DFT results

SnGeSi10 [Cm] (-1.2% biaxial strain in the (001) plane) was studied in GGA-PBEsol, where its lattice constant a equals 16.89 Å, its lattice constant b equals 3.869 Å, its lattice constant c equals 7.885 Å, its density equals 3.125 g/cm³, its mean distance to the nearest neighbour equals 2.363 Å and its shortest distance from Si to its first shell of neighbours equals 2.340 Å.
Within PBE+U, EuPdGa3 [Cmcm] is found to have a lattice constant a of 6.480 Å, a lattice constant b of 10.50 Å and a lattice constant c of 6.019 Å. Experimentally, it has a = 6.407, b = 10.382, c = 5.937 Å (single crystal, single-crystal X-ray diffraction, on the paper's own axes).
Ca2CoPd2As4 [I4/mmm] was studied in GGA-PBE, where its lattice constant a equals 4.191 Å and its lattice constant c equals 39.21 Å.
Within GGA-PBE, Hf3Zr3Ti2O16 [C2] is found to have a lattice constant a of 11.52 Å, a lattice constant b of 5.072 Å, a lattice constant c of 10.11 Å, a density of 7.157 g/cm³, a mean distance to the nearest neighbour of 1.984 Å and a β of the conventional cell of 114.2 °.